## cubic IrSiV (F-43m)
PBEsol results
mean atomic volume: 15 Å^3/atom

## In2GaAlN4 (Cm)
GFN1-xTB (tight binding) results
mean atomic volume: 15 Å^3/atom

## SeMoO6 (P4/mmm), at 7.5 GPa
PBEsol results
mean atomic volume: 12 Å^3/atom

## CdGa9 (Amm2), at 2.5 GPa
PET-OMat-S (machine-learned potential) results
remark: doubtful: it relaxed to a cell whose proportions differ from the given one's by over 8%
mean atomic volume: 19 Å^3/atom

## tetragonal LaPtSi (I4$_1$md)
PBE results
mean atomic volume: 22 Å^3/atom

## BiMn2VO7 (Cm)
PBE results
mean atomic volume: 13 Å^3/atom

## SmLa (R-3m)
PBE results
mean atomic volume: 37 Å^3/atom

## rhombohedral ordered InGa$_{0.5}$Al$_{0.5}$O$_3$ (R3)
r2SCAN results
mean atomic volume: 11 Å^3/atom

## alpha-cobalt(II) sulfate
r2SCAN results
mean atomic volume: 11 Å^3/atom
experimental value: CoSO4 (Pnma): volume = 11.45 Å³/atom (diffraction)

## TiSi (Cmmm), +1% uniaxial strain along [010]
PBEsol results
mean atomic volume: 14 Å^3/atom

## antifluorite magnesium germanide (Fm-3m)
PBEsol results
mean atomic volume: 21 Å^3/atom

## trigonal C$_2$MoSi (P3m1), -1.5% uniaxial strain along [0001]
LDA results
mean atomic volume: 11 Å^3/atom

## wurtzite boron nitride
SCAN results
mean atomic volume: 6 Å^3/atom
experimental value: BN (F-43m): volume = 5.91 Å³/atom (diffraction)

## hexagonal niobium monocarbide (NbC) (P6$_3$/mmc)
LAK results
mean atomic volume: 14 Å^3/atom
experimental value: NbC (Fm-3m): volume = 11.16 Å³/atom (diffraction)

## cubic AsCa$_3$Ge (Pm-3m)
SevenNet-0 (machine-learned potential) results
mean atomic volume: 34 Å^3/atom

## monoclinic O$_4$RuTi (P2$_1$/c), at 2.5 GPa
PBEsol results
mean atomic volume: 9 Å^3/atom

## orthorhombic CoCuSb$_6$ (Pmn2$_1$), +3% uniaxial strain along [010]
PBE+D3(BJ) results
mean atomic volume: 23 Å^3/atom

## trigonal SSeSn (P3m1)
PBE+D3(BJ) results
mean atomic volume: 24 Å^3/atom

## trigonal BGaPSb (P3m1), +1.6% biaxial strain in the (10-10) plane
LDA results
mean atomic volume: 19 Å^3/atom

## tetragonal N$_5$Sc$_3$Y$_2$ (I4/mmm)
PET-OMAD-S (machine-learned potential) results
mean atomic volume: 12 Å^3/atom

## tetragonal Ba$_2$O$_6$SnTi (P4/mmm), at 5 GPa
PBEsol results
mean atomic volume: 13 Å^3/atom

## orthorhombic AlCuRh (Fmmm)
SCAN results
mean atomic volume: 13 Å^3/atom

## hexagonal zinc sulphide (ZnS) (P6$_3$mc)
Stillinger-Weber (force field) results
mean atomic volume: 20 Å^3/atom
experimental value: ZnS (4-layer polytype, P63mc): volume = 19.81 Å³/atom (diffraction)

## SiGe5N8 (Pm), -0.8% biaxial strain in the (001) plane
PET-OMat-S (machine-learned potential) results
mean atomic volume: 12 Å^3/atom